Calculated properties

* chalcopyrite CuGaS2 (space group I-42d), (110) surface, 9.5 Å film: PBE calculated E_g^dir 1.219 eV; vs measured: bulk CuGaS2 (I-42d): band gap 2.46 eV (single crystal, 110 K, direct, A transition, E parallel c, stoichiometric yellow crystal, reflection)
* RhTaO4 (space group I41md): PBEsol calculated E_g^dir 0.976 eV
* (11-20) VAlC2 surface (space group #160), 9.8 Å thin film: PBEsol calculated E_g^dir 0.860 eV
* (11-20) B4 ZnO surface, 6.6 Å thin film: PBE calculated E_g^dir 1.456 eV; vs measured: bulk ZnO (P63mc): band gap 3.2 eV (300 K)
* (100) polar orthorhombic HfO2 surface (space group #29), 5.2 Å thin film: PBE calculated E_g^dir 4.098 eV; vs measured: bulk HfO2 (monoclinic, P21/c): smallest direct gap 5.61 eV (powder, 300 K, diffuse reflectance)
* Li2HfN2 (space group P-3m1), (10-11) surface, 7.5 Å film: PBE calculated E_g^dir 1.161 eV
* rutile-type SiO2: PBE+D3(BJ) calculated E_g^dir 5.168 eV; vs measured: optical gap 8.75 eV (single crystal, 290 K, optical absorption threshold)
* GaBAs2 (space group R3m), (11-20) surface, 11.2 Å film: HSE06@PBE calculated E_g^dir 1.274 eV
* BiSb3Se2Te4 (space group #6), two-dimensional structure, 2-layer: HSE06@PBE calculated E_g^dir 0.713 eV
* CaMgCl4 (space group #10), two-dimensional structure, 2-layer: HSE06@PBE calculated E_g^dir 6.892 eV
* (11-20) ZnLiSb surface (space group #186), 4.3 Å thin film: HSE06@PBE calculated E_g^dir 1.390 eV
* Mo2Te3S (space group Cm): r2SCAN calculated E_g^dir 1.042 eV
* CdMgCl2Br2 (space group #8), two-dimensional structure, 3-layer: HSE06 calculated E_g^dir 4.803 eV
* 1T-SnSe2 (space group P-3m1), sheet, 2 layers: PBEsol+D3 calculated E_g^dir 0.932 eV; vs measured: bulk SnSe2 (P-3m1): smallest direct gap 1.62 eV (optical measurement)
* (110) half-Heusler CdLiAs surface (space group #216), 8.9 Å thin film: PBEsol calculated E_g^dir 0.524 eV
* zinc-blende SnC: HSE06@PBE calculated E_g^dir 1.349 eV
* (11-20) SnZnAs2 surface (space group #156), 4.2 Å thin film: PBE calculated E_g^dir 1.422 eV; vs measured: bulk SnZnAs2 (I-42d): band gap 0.73 eV
* chalcopyrite CuAlS2 (space group I-42d), (110) surface, 9.4 Å film: SCAN calculated E_g^dir 1.944 eV; vs measured: bulk CuAlS2 (chalcopyrite, I-42d): band gap 3.5 eV (direct)
* CuPt-ordered AlInP2 (space group #160): HSE06 calculated E_g^dir 2.272 eV; vs measured: Al0.5In0.5P (alloy, F-43m): smallest direct gap 2.69 eV (film, 5 K)
* GaIn5Se6 (space group #8), two-dimensional structure, 1 monolayer: HSE06@PBE calculated E_g^dir 2.359 eV
* (100) monoclinic AlGaO3 surface (space group #12), 11.7 Å thin film: PBE calculated E_g^dir 3.167 eV; vs measured: AlGaO3 (alloy, R-3c): band gap 6.45 eV (film, XPS energy-loss onset)
* hexagonal diamond (C), (10-10) facet, 4.4 Å film with H-terminated surfaces: PBE0@PBE calculated E_g^dir 4.100 eV; vs measured: bulk C (diamond, Fd-3m): smallest direct gap 7.3 eV
* (001) rock-salt PbSe surface, 12.4 Å thin film: HSE06 calculated E_g^dir 1.544 eV; vs measured: bulk PbSe (rocksalt, Fm-3m): smallest direct gap 0.29 eV (300 K, direct)
* YSc2InN4 (space group I-4m2), (100) surface, 4.6 Å film: PBE calculated E_g^dir 0.996 eV